Formula	Space group	Theory	Result	measured
Bi	Im$\bar{3}$m, no. 229	r²SCAN+rVV10	volume 30.6 Å³ per atom	Bi (R-3m): volume 34.99 Å³/atom (4 K, diffraction)
VMgCsF$_{6}$	Imma, no. 74	r²SCAN+U	calculated least direct gap 1.95 eV	-